First-principles data

K<sub>3</sub>Ag<sub>3</sub>As<sub>2</sub> (R-3m, #166) by SevenNet-0+D3(BJ) (machine-learned potential) → volume 27 Å³ per atom; vs expt.: volume = 27.64 Å³/atom (diffraction)
Y<sub>2</sub>Ni<sub>2</sub>Cu<sub>3</sub> (C2/m, #12) by HISS → calculated band gap 0.0 eV
MgNi<sub>2</sub>Al (Fm-3m, #225), (110) surface, film 10.3 angstroms in thickness by HSE06 → work function 4.3 eV
Hf<sub>3</sub>Zr<sub>3</sub>Ti<sub>2</sub>N<sub>8</sub> (Cm, #8), neutral N vacancy (V<sub>N</sub>) (next to 2 Hf, 2 Ti and 2 Zr), 48-atom simulation cell, with respect to the elemental phases by r²SCAN → formation energy 3.5 eV
TiTaC2 (I41/amd), N substituting for C, 1 in 16 by r²SCAN (remark: doubtful) → substitution energy -1.4 eV
MnC2O6 (No. 148), isolated sheet, 1 layer by PBEsol+DMFT → largest lasting moment of a d shell in the paramagnet 2.977 μB, largest instantaneous moment of a d shell 3.171 μB
Fe4Pt5Ni4 (P-1), neutral Ni-on-Pt antisite (next to 4 Fe and 8 Pt), 26-atom cell by PBEsol → density of states within about 0.4 eV of the Fermi level 0.987 states/eV per atom, spin polarisation near the Fermi level -46.01 %, net spin moment of the cell 32.18 μB, largest spin moment on one atom 2.927 μB
Rb2LiAs (Cmcm) by rMS-RPBEl (remark: doubtful) → hole mass (harmonic mean over directions) 3.276 m_e
MgLaCu2Ga2 (P-3m1), (10-10) surface, 11.0 Å film by HSE06 (remark: doubtful: it includes the strain energy of another functional's geometry) → surface energy 1.4 J/m²
ScInGaN<sub>3</sub> (C2, #5), neutral Ga vacancy (V<sub>Ga</sub>) (site 1 of 2), periodic cell with 36 atoms by r2SCAN+rVV10+SOC → calculated widest gap near the Fermi level 2.363 eV, calculated gap between filled and empty levels 0.000 eV
HfNb<sub>3</sub>V<sub>2</sub>N<sub>6</sub> (P3m1, #156), neutral vanadium vacancy (Vac<sub>V</sub>) (site 1 of 2), 48-atom simulation cell, with respect to the elemental phases by PET-MAD-S 1.6 (machine-learned potential) → formation energy 2.9 eV
ordered SnSe<sub>0.25</sub>Te<sub>0.75</sub> (P2/c, #13), As dopant on a Se site (As<sub>Se</sub>), on 1 of 4 sublattice sites by r²SCAN (remark: doubtful: the cells may differ in a second way, such as a distortion that only some of them made, so their differences needn't come from the stated change) → substitution energy 0.5 eV
Cu<sub>3</sub>AlS<sub>4</sub> (I-42m, #121), P dopant on a S site (P<sub>S</sub>), on 1 of 16 sublattice sites by r2SCAN+D3(BJ)+SOC → density of states within about 0.4 eV of the Fermi level 0.591 states/eV per atom
IrBiSb (P2<sub>1</sub>/c, #14), (100) surface, film 18.3 angstroms in thickness by r2SCAN+SOC (remark: doubtful: it includes the strain energy of another functional's geometry) → surface energy 0.8 J/m²
AgGaS2 (Pna21), Sb substituting for S (site 2 of 2), 1 in 16 by OFR2 → net spin moment of the cell 1 μB, largest spin moment on one atom 0.232 μB
K<sub>2</sub>Ir<sub>2</sub>Te<sub>3</sub>Se (Cm, #8) by PBEsol → formation energy -0.5 eV per atom